First-principles data

r2SCAN meta-GGA predicts that MoIrSi (F-43m) (on the lattice of MoCoSi) has a D(E) averaged from about 0.2 eV below to about 0.2 eV above EF of 0.586 states/eV per atom.
DFT (PBE) predicts that ScPb2SbO6 (Imm2) has a volume of 13.9 Å^3/atom.
DFT (PBE) predicts that ZrSiC₂ (P6₃mc, No. 186) ((0001)-plane biaxial strain: +1.5%, cell clamped out of plane) has an electron effective mass m* of 0.51 m_0.
DFT (PBEsol) predicts that hcp Y has a volume of 31.2 Å^3/atom. In the lab, Y (P63/mmc) shows a volume of 33.01 Å³/atom (diffraction).
MACE-MPA-0+D3(BJ) (machine-learned potential) predicts that In₈Se₅S₃ (P3m1, No. 156) (+2.25% shear deformation between [11̄00] and [112̄0]) has an E_strain of 0.996 meV atom⁻¹ and a shear stress τ of 0.487 GPa.
PBE+D3(BJ) predicts that BiTeCl (P6₃mc, No. 186) (+1% equibiaxial strain in (0001)) has an E_strain of 1.008 meV atom⁻¹ and a half-trace of the in-plane stress tensor (compression negative) of 0.513 GPa.
DFT (PBE) gives Hf₃Ni₂Ge₃ (hafnium nickel germanide) (Cmcm, No. 63) a magnetic moment per atom of 0.00 μB/atom.
r2SCAN meta-GGA gives Ta₂O₅ (tantalum oxide) (Cmmm, No. 65) (remark: doubtful: it includes the strain energy of another functional's geometry) an energy relative to the I4/mmm phase of -162.1 meV atom⁻¹.
revPBE gives LaCuNCl (R3m) (remark: doubtful) a hole effective mass mh* harmonically averaged over directions of 2.255 m_0.
MACE-MPA-0 (machine-learned potential) gives La₂ScGaO₆ (lanthanum scandium gallium oxide) (Fm3̄m, No. 225) a volume of 12.7 Å^3/atom.
optB88-vdW predicts that CuAu-ordered InGaSb₂ has a C44 of 26.76 GPa, a polycrystalline Poisson's ratio ν (Hill average) of 0.280, a Vickers hardness (empirical model) of 3.180 GPa, a polycrystalline longitudinal sound velocity of 3.603 km s⁻¹, a vt (polycrystal) of 1.992 km s⁻¹ and a Debye temperature (elastic) of 205.0 K.
DFT-LDA gives YGa2AlN4 (P2/m) (on the lattice of YSc2AlN4) a bulk elastic modulus of 133 GPa.
HSE06@PBE gives rutile GeO₂ (relaxed from the rutile structure) a calculated lowest direct band-gap energy E_dir of 3.154 eV. In the lab, GeO2 (P42/mnm) shows a band gap of 4.68 eV (rutile, 10 K, optical absorption).
DFT (PBE) gives ZnHfO₃ (zinc hafnium oxide) (R3c, No. 161) (remark: doubtful) a hole effective mass mh* harmonically averaged over directions of 2.948 m_0.
rev-vdW-DF2 gives CuSn₂SbCl₈ (P4mm, No. 99) a cell parameter a of 5.235 angstrom, a unit-cell parameter c of 11.78 angstrom, a density ρ of 3.633 g/cm^3 and an average nearest-neighbor distance of 2.595 angstrom.
DFT (PBE) predicts that V₄Ni₄SnSi₃ (vanadium nickel tin silicide) (P4̄3m, No. 215) (uniaxially strained by -1.6% along [111]) has a magnetic moment per atom of 0.32 μB/atom.
DFT (PBEsol) predicts that WSnS₂Se₂ (P3m1, No. 156) has a D(E) averaged from about 0.2 eV below to about 0.2 eV above EF of 0.286 states/eV per atom.
DFT (PBEsol) predicts that ScBiO3 (Pm-3m) has an enthalpy of formation of -2.14 eV/atom.
r2SCAN meta-GGA predicts that Ag₄CuInSn₂ intermetallic (Pm, No. 6) has a shortest Cu–neighbor distance in the first coordination shell of 2.691 angstrom and a first-shell Cu bond distance (max.) of 3.441 angstrom.
PET-MAD-S 1.6 (machine-learned potential) predicts that AlVGe₂ (aluminum vanadium germanide) (R3m, No. 160) (at 10 gigapascals) has a volume of 16.6 Å^3/atom.
DFT (PBE) predicts that zinc-blende SiGe (F-43m) has an enthalpy of formation of 0.03 eV/atom.
WC predicts that LuTaO₄ (lutetium tantalum oxide) (I4̄m2, No. 119) (remark: doubtful: it includes the strain energy of another functional's geometry) has an enthalpy of formation of -3.21 eV/atom.
DFT (PBE) gives TaNbN₂ (tantalum niobium nitride) (C2, No. 5) a volume of 10.9 Å^3/atom.
DFT (PBEsol) gives ZnOsAs2 (R3m) a D(E) averaged from about 0.2 eV below to about 0.2 eV above EF of 0.782 states/eV per atom and an average vF of 3.498 10⁵ m/s.
PET-OMAD-S (machine-learned potential) gives osbornite (TiN) (+1% equibiaxial strain in (001)) a volume of 9.4 Å^3/atom. When unstrained TiN (Fm-3m) is measured, the volume is 9.49 Å³/atom (diffraction).
DFT (PBE) gives La₃Mn₄Pb₄ intermetallic (I4̄2m, No. 121) a calculated gap between occupied and unoccupied bands at the sampled k-points (may overestimate the band gap, reported as 0 below 0.1 eV) of 0.00 eV.
r2SCAN meta-GGA gives AlVTe4 (P-6m2) a D(E) averaged from about 0.2 eV below to about 0.2 eV above EF of 0.417 states/eV per atom, a DOS spin polarization near EF of 10.71 % and a highest spin magnetic moment among all atomic sites of 1.326 μ_B.
DFT (PBE) gives TbCo₁₂B₆ (terbium cobalt boride) (R3̄m, No. 166) a volume of 9.9 Å^3/atom.
HSE06 hybrid DFT predicts that Ti₃PtS₈ (titanium platinum sulfide) (R3̄m, No. 166) (in the unit cell of Sn₃PtS₈) has a calculated Eg of 1.00 eV.
DFT (PBE) gives wurtzite ZnSe (P63mc) (+2.4% biaxial strain in the (10-10) plane) a volume of 24.3 Å^3/atom. Experiment gives unstrained ZnSe (P63mc) a volume of 22.39 Å³/atom (diffraction).
r2SCAN meta-GGA predicts that Sn₇Si₅ (tin silicide) (P3m1, No. 156) (remark: doubtful: it includes the strain energy of another functional's geometry) has an enthalpy of formation of 0.18 eV/atom.
r2SCAN meta-GGA gives LaHF (F-43m) (at 12 GPa) a volume of 14.3 Å^3/atom.